DFT results

| Crystal | Space group | Case | Functional | Remark | Result | experiment |
|---|---|---|---|---|---|---|
| Al4SnO8 | C2/m | neutral Al vacancy (4-fold site), 39-atom cell | PBEsol | - | net spin moment of the cell 3 μB; largest spin moment on one atom 0.446 μB | - |
| monoclinic YGaAl2N4 (0 1 0) surface | C2/m, #12 | 4.6 Å film | LDA | - | work function 4.50 eV | - |
| Ge5Si7 | R3 | Sn substituting for Ge (site 5 of 5), 1 in 10 | PBEsol | - | lattice constant a 6.796 Å; lattice constant c 19.43 Å; mean distance from the doped site to its 4 nearest neighbours 2.557 Å; change in volume per atom 1.899 % | - |
| LaAlGe | I41md | (110) surface, 7.7 Å film | PBE | - | density of states within about 0.2 eV of the Fermi level 0.519 states/eV per atom | - |
| w-AlN (10-10) surface | - | 10.8 Å film | HSE06@PBE | - | calculated band gap 3.91 eV | bulk AlN (wurtzite, P63mc): band gap = 6.2 eV (300 K, direct) |
| monoclinic Ga4TeSeS2 | Cm, #8 | two-dimensional (2D) nanosheet, 1 layer | LDA | doubtful | electron affinity 4.48 eV | - |
| Hg3SeTe2 | P3m1 | (11-20) surface, 4.5 Å film | PBEsol | - | calculated smallest direct gap 1.203 eV | - |
| α-cristobalite SiO2 | P4_32_12, #96 | - | PBE | - | volume 14.9 Å³ per atom | volume = 14.27 Å³/atom (296 K, diffraction) |